Compound & Space group & Case & Functional & Remark & Volume [Å³/atom] & experiment \\
\hline
rhombohedral ZnCdTe2 & R3m, no. 160 & - & MACE-MPA-0 (machine-learned potential) & - & 33.2 & - \\
orthorhombic Cd2MnV2O8 & Cmce, no. 64 & - & PBE+U & - & 13.6 & - \\
orthorhombic ZrTiO4 & Cmmm, no. 65 & +2% [100] uniaxial strain & PET-OMat-S (machine-learned potential) & - & 12.0 & - \\
cubic Pb2TiReO6 & Fm-3m, no. 225 & - & PET-OMat-S (machine-learned potential) & - & 12.8 & - \\
rhombohedral B2NP & R3m, no. 160 & - & PET-OMAD-S (machine-learned potential) & - & 8.7 & - \\
rhombohedral Cu2CdMnCl6 & R3, no. 146 & - & MACE-MPA-0 (machine-learned potential) & doubtful: it relaxed to a cell whose proportions differ from the given one's by over 8% & 27.7 & - \\
hexagonal TiZn & P-6m2, no. 187 & - & PBEsol & - & 15.0 & - \\
hexagonal GeHfO4 & P6_3mc, no. 186 & P3m1 ordered phase, 100% dissimilar pairs & SevenNet-0 (machine-learned potential) & - & 25.6 & GeHfO4 (I41/a): volume = 10.34 Å³/atom (diffraction) \\
trigonal Hg3S2Se & P3m1, no. 156 & - & r2SCAN & - & 27.3 & - \\
Pt & Fm-3m & - & SevenNet-0 (machine-learned potential) & - & 15.8 & volume = 15.08 Å³/atom (diffraction) \\
monoclinic GeSi3O8 & C2/m, no. 12 & - & revTPSS & - & 8.3 & - \\
orthorhombic TaNbO5 & Pmc2_1, no. 26 & -0.75% [010] uniaxial strain & PBE & - & 17.8 & - \\
orthorhombic Zr2CoAg & Amm2, no. 38 & - & PET-OMat-S (machine-learned potential) & - & 18.6 & - \\
rhombohedral MgIn & R-3m, no. 166 & - & LDA & - & 22.7 & MgIn (P4/mmm): volume = 23.03 Å³/atom (diffraction) \\
Pt5HgP & P4/mmm & +2.4% biaxial strain in the (001) plane & SevenNet-l3i5 (machine-learned potential) & - & 16.7 & - \\
hexagonal InAl3C3 & P-6m2, no. 187 & +0.5% [0001] uniaxial strain & PET-MAD-S 1.6 (machine-learned potential) & - & 13.7 & - \\